Calculated properties

## δ-Ni2Si, +2% uniaxial strain along [100]
PBEsol results
longest Ni–X distance (X = first-shell neighbor): 2.746 Å
average transverse strain: -0.614 %

## InNa5S4 [P2_1/m], +1.5% biaxial strain in the (010) plane
PBEsol results
longest In–X distance (X = first-shell neighbor): 2.493 Å
(010) out-of-plane strain: -1.285 %

## CuO4W [P-1], +0.5% uniaxial strain along [010]
PBE results
unit-cell parameter a: 4.848 Å
lattice parameter b: 4.964 Å
c lattice constant: 6.040 Å
ρ_calc: 7.253 g/cm^3
avg. NN distance r_NN: 1.869 Å
smallest first-neighbour distance of oxygen: 1.794 Å
measured: CuO4W (P-1): a = 4.71, b = 5.845, c = 4.888 Å (on the paper's own axes); unstrained CuO4W (P-1): density 7.5 g/cm³ (298 K)

## InAlO3 [Pm-3m]
MACE-MPA-0 (machine-learned potential) results
remark: without LO-TO splitting
maximum zone-center phonon frequency (no LO-TO splitting): 682 cm-1

## FLi2Te2Y [Cmmm]
PBE results
formation enthalpy: -1.70 eV/atom

## B2 AgMg [Pm-3m], +1.5% biaxial strain in the (111) plane
SevenNet-0 (machine-learned potential) results
V/N: 19.0 Å^3/atom
measured: unstrained AgMg (Pm-3m): volume 17.64 Å³/atom (diffraction)

## SrSnPb2 [P4/mmm], at 1.5 GPa
PBEsol results
V/N: 28.3 Å^3/atom

## Al2ClSb [R-3m], on the lattice of In2SbCl
PBEsol results
avg. NN distance r_NN: 2.986 Å
average nearest-neighbor distance at the 6-coordinate Al site: 3.066 Å

## Ag3In8Ni [C2], +0.5% uniaxial strain along [001]
PBEsol results
remark: doubtful
D(E) averaged from about 0.4 eV below to about 0.4 eV above E_F: 0.376 states/eV per atom

## AsB3Ga3N5 [P3m1], -1.6% biaxial strain in the (0001) plane
r²SCAN+D4 results
remark: doubtful
D(E) averaged from about 0.4 eV below to about 0.4 eV above E_F: 0.108 states/eV per atom

## Al3AsBi2 [P3m1], on the lattice of Al3AsSb2
PET-OMat-S (machine-learned potential) results
remark: without LO-TO splitting
maximum zone-center phonon frequency (no LO-TO splitting): 363 cm-1

## BiSb3Se4Te2, 2D slab, +0.8% biaxial strain in its plane
PBE results
E_vac − E_CBM: 4.87 eV

## F6Ge2NbSc [Amm2]
r²SCAN+rVV10 results
V/N: 14.5 Å^3/atom

## Pb4S3Se [Cmmm], +3% biaxial strain in the (001) plane, other dimensions held
HSE06 results
calculated bandgap: 0.97 eV

## GeHfN8Si4 [Pm]
RPBE results
calculated min. direct gap: 2.965 eV

## LuTaPtZn [P4mm], on the lattice of ZrTaPtZn
PBEsol results
D(E) averaged from about 0.2 eV below to about 0.2 eV above E_F: 0.802 states/eV per atom
average band velocity magnitude at E_F: 3.876 10⁵ m/s